rhombohedral SbI3 (space group R-3) (+1% biaxial strain in the (0001) plane) was studied in PBE+D3(BJ), where its total (electronic + ionic) dielectric constant equals 16.5. Experiment gives unstrained SbI3 (R-3) a static permittivity of 9.1 (293 K, at 375 MHz).
strontiofluorite (SrF$_{2}$) (at 8 GPa) was studied in GGA-PBE, where its total (electronic + ionic) dielectric constant equals 6.2. Experimentally, SrF2 (Fm-3m) at ambient pressure has a static permittivity of 6.465 (300 K, capacitance at 1 kHz).
LiCl (space group P6$_{3}$/mmc) was studied in RPBE+D3, where its total (electronic + ionic) dielectric constant equals 18.3. In the lab, LiCl (Fm-3m) shows a static permittivity of 12 (table mostly at 300 K).
Within GGA-PBEsol, Na2Cd3Te4 (space group P-43m) (at 0.5 GPa) (remark: doubtful) is found to have a total (electronic + ionic) dielectric constant of 10.6.
Within GGA-PBE, Ca$_{2}$ZnN$_{2}$ (space group I4/mmm) (+2.4% uniaxial strain along [110], other dimensions held) (remark: doubtful) is found to have a total (electronic + ionic) dielectric constant of 17.7.
Be3ZnTe4 (space group R3m) was studied in GGA-PBEsol, where its total (electronic + ionic) dielectric constant equals 9.2.
YAlO3 (space group R-3) was studied in LDA, where its total (electronic + ionic) dielectric constant equals 14.7. Experimentally, YAlO3 (Pnma) has a static permittivity of 16 (300 K, at 10 GHz).
K2TeO3 (space group P-3) was studied in GGA-PBEsol, where its total (electronic + ionic) dielectric constant equals 7.2.
Within GGA-PBEsol, Mg$_{2}$ZnO$_{3}$ (space group C2/m) (-3% biaxial strain in the (001) plane) is found to have a total (electronic + ionic) dielectric constant of 13.3.
NaCl-type BaSe was studied in GGA-PBEsol, where its total (electronic + ionic) dielectric constant equals 13.6. Experiment gives it a static permittivity of 10.7.
GeHfO$_{4}$ (space group F$\bar{4}$3m) was studied in LDA, where its total (electronic + ionic) dielectric constant equals 4.0.
ordered Ge$_{0.5}$Si$_{0.5}$O$_{2}$ (space group P$\bar{4}$2$_{1}$m) (+1.5% uniaxial strain along [001], other dimensions held) was studied in GGA-PBEsol, where its total (electronic + ionic) dielectric constant equals 12.8.
Within GGA-PBE, anatase HfO2 (space group I41/amd) (-3% biaxial strain in the (001) plane, other dimensions held) is found to have a total (electronic + ionic) dielectric constant of 11.4. Measurements on unstrained HfO2 (phase not stated) find a static permittivity of 25 (298 K).
Within GGA-PBEsol, InGaAlP$_{3}$ (space group P3m1) (+3% biaxial strain in the (0001) plane, other dimensions held) (remark: doubtful) is found to have a total (electronic + ionic) dielectric constant of 13.5.
Within PBE+D3(BJ), NbSe$_{2}$Br$_{2}$ (space group C2/m) (+2.4% biaxial strain in the (001) plane) (remark: doubtful) is found to have a total (electronic + ionic) dielectric constant of 8.5.
wurtzite AlN (space group P6$_{3}$mc) (at 12 GPa) was studied in GGA-PBE, where its total (electronic + ionic) dielectric constant equals 8.3. Measurements on AlN (2H, P63mc) at ambient pressure find a static permittivity of 8.5.